- Re5In (space group Cmmm): SevenNet-l3i5 (machine-learned potential) minimum optical phonon frequency ω_min at the Γ point (imaginary modes negative) 42.42 cm⁻¹
- Nb4ZnAlC2 (niobium zinc aluminum carbide) (space group P-6m2, No. 187): BLYP electronic density of states near the Fermi level (within about 0.2 eV) 0.480 states/eV per atom
- C6H4BrNO (space group P21): r²SCAN+D3(BJ) minimum optical phonon frequency ω_min at the Γ point (imaginary modes negative) 31.44 cm⁻¹
- C6H12O6Re2S2 (space group P-1), at 2 GPa: r²SCAN+rVV10 (remark: doubtful) me* 5.29 m0
- ordered GeS1.5Se0.5, 2D form: HSEsol ionisation energy 6.4 eV
- Cd2Pb2SSe3 (space group R3m, No. 160): DFT (PBEsol) (remark: doubtful) ε∞ (isotropic average) 8.164, polarization-averaged long-wavelength refractive index 2.857
- TiLa2GeO7 (space group Cmc2_1, No. 36), +3% shear strain between [001] and [100]: MACE-MPA-0 (machine-learned potential) strain energy per atom 3.478 meV atom⁻¹, shear stress 2.863 GPa
- Ba2Sc2O5 (barium scandium oxide) (space group P4/mmm, No. 123), at 6 GPa: hybrid DFT (HSE06) (remark: doubtful: two programs disagree under PBEsol) calculated energy band gap 3.0 eV
- Zn2SnHfO6 (zinc tin hafnium oxide) (space group R3, No. 146): GW (G0W0 from PBE) calculated energy band gap 4.3 eV
- Bi2MoO6 (space group I-42m): DFT (PBEsol) formation energy from the elements -1.6 eV atom⁻¹
- orthorhombic perovskite yttrium orthoscandate, -3% uniaxial strain along [001]: LAK E_onset (α = 10 μm⁻¹) 5.635 eV, reflectance (589 nm) 12.36 %, n(589 nm) 2.084, optical extinction coefficient at a wavelength of 589 nm 0.000, n(193 nm) 2.869, optical extinction coefficient at a wavelength of 193 nm 0.811
- Au5In (space group R32): PET-OMat-S (machine-learned potential) GH 17.64 GPa, modulus of elasticity (Hill average) 50.37 GPa, elastic constant C11 134.9 GPa, elastic constant C12 109.7 GPa, elastic constant C13 101.5 GPa, elastic constant C33 153.9 GPa
- MgAl2ZrO6 (magnesium aluminum zirconium oxide) (space group P-3m1, No. 164): rigid-ion Morse (force field) (remark: without LO-TO splitting) highest Γ-point phonon frequency 931 cm⁻¹
- Ti4AlPbC2 (titanium aluminum lead carbide) (space group P-6m2, No. 187): PET-OMat-S (machine-learned potential) mean atomic volume 15 A^3/atom
- KRbMnF5 (potassium rubidium manganese fluoride) (space group Pmmm, No. 47): DFT (r2SCAN) formation energy from the elements -3.0 eV atom⁻¹
- yttrium orthotantalate (space group Cmc2_1, No. 36): SevenNet-l3i5 (machine-learned potential) formation energy from the elements -3.2 eV atom⁻¹; vs experiment: YTaO4 (M' monoclinic, P2/c): formation enthalpy = -3.571 eV/atom (powder, 298 K, oxide melt solution calorimetry with literature oxide enthalpies)